First-principles data

[optPBE-vdW] TiWS2Te2 in P-6m2, +2% uniaxial strain along [11-20] (remark: doubtful: the cells may be in different spin or electronic states, so their differences needn't come from the stated change): net magnetization = 0.02 μB/atom
[DFT-PBEsol] ZrMnZn4 in F-43m: net magnetization = 0.17 μB/atom
[DFT (r2SCAN)] RbVCl3 in P63/mmc (remark: not the ground state; doubtful: the run may have ended in a false, metastable or unconverged electronic or spin state): net magnetization = 0.45 μB/atom
[DFT-PBEsol] TiTaZn2 in P4/mmm: net magnetization = 0.03 μB/atom
[r2SCANh] Cu2CoBr4 in I-42m: net magnetization = 0.43 μB/atom
[DFT-PBEsol] NiPd5Ag2 in P2/m, on the lattice of Pd5PtAg2: net magnetization = 0.22 μB/atom
[AM05] MgFe2O3 in C2/m, at 1.5 GPa (remark: not the ground state): net magnetization = 0.00 μB/atom
[WC] CoPt8 in I4/mmm: net magnetization = 0.44 μB/atom
[hybrid DFT (HSE06)] D022 VPt3, +3% biaxial strain in the (100) plane: net magnetization = 0.30 μB/atom; vs lab value: unstrained VPt3 (I4/mmm): saturation moment per atom = 0.025 μB (4.2 K, high-field magnetization to 150 kOe)
[r2SCAN+rVV10] YCr2SiP in I4mm (remark: not the ground state): net magnetization = 0.94 μB/atom
[r2SCAN+rVV10] NiCuIn in Imma, on the lattice of NiAuIn: net magnetization = 0.00 μB/atom
[hybrid DFT (HSE06)] NaFe2BiO6 in R3: net magnetization = 0.80 μB/atom
[hybrid DFT (HSE06)] BaIr in R-3m, at 6 GPa (remark: doubtful): net magnetization = 0.03 μB/atom
[rev-vdW-DF2] α-O in C2/m, at 4.5 GPa: net magnetization = 1.00 μB/atom
[BEEF-vdW] MnCuFe2Pt2Ni6 in I4mm: net magnetization = 1.07 μB/atom
[r2SCAN+rVV10] Y2LuFeO in P4/mmm, at 15 GPa: net magnetization = 0.36 μB/atom
[EV93] CuCl3 in C2/m, -1.2% uniaxial strain along [001]: net magnetization = 0.00 μB/atom
[PBEsol+SOC] Fe5Pt in Cmmm: net magnetization = 2.26 μB/atom
[LDA+U] PdNiF6 in R-3: net magnetization = 0.25 μB/atom; vs lab value: saturation moment per atom = 0.177 μB (LiSbF6 type, 4.2 K, magnetization vs 1/H)
[HSE06+D3(BJ)] VCdBr4 in C2/m: net magnetization = 0.50 μB/atom
[PBEsol+SOC] B20 MnSi: net magnetization = 0.49 μB/atom; vs lab value: saturation moment per atom = 0.2 μB (B20, spontaneous moment per Mn; helimagnetic in zero field)
[r2SCAN+rVV10] LiMn3S4F2 in P-3m1: net magnetization = 1.20 μB/atom
[LDA (VWN)] ordered NdP0.5Sb0.5 in P4/mmm, on the lattice of La2PSb: net magnetization = 1.53 μB/atom
[DFT-PBEsol] Nb2CoNi3Si4 in C222: net magnetization = 0.08 μB/atom
[hybrid DFT (HSE06)] SmLa2O4Br in P4/mmm: net magnetization = 0.62 μB/atom
[DFT (r2SCAN)] AgCuV2O4 in P-6m2: net magnetization = 0.40 μB/atom
[BEEF-vdW] D019 WCo3: net magnetization = 0.23 μB/atom
[AM05] PbRhCl6 in R-3m, on the lattice of BaRhCl6: net magnetization = 0.10 μB/atom
[mBEEF] Cu3Au-type Mn3Ge, +2% biaxial strain in the (001) plane, other dimensions held (remark: doubtful: the cells may be in different spin or electronic states, so their differences needn't come from the stated change): net magnetization = 2.17 μB/atom; vs lab value: unstrained Mn3Ge (D0_22, I4/mmm): saturation moment per atom = 0.23 μB (298 K, composition Mn3.4Ge)
[DFT-PBEsol] CoCu2In2 in P3m1, on the lattice of CoAu2In2: net magnetization = 0.20 μB/atom
[DFT-PBEsol] Sc6Co3In2Ga in Cmmm: net magnetization = 0.14 μB/atom
[DFT (LDA)] Sr2MnO3 in Immm, +1% uniaxial strain along [010]: net magnetization = 0.58 μB/atom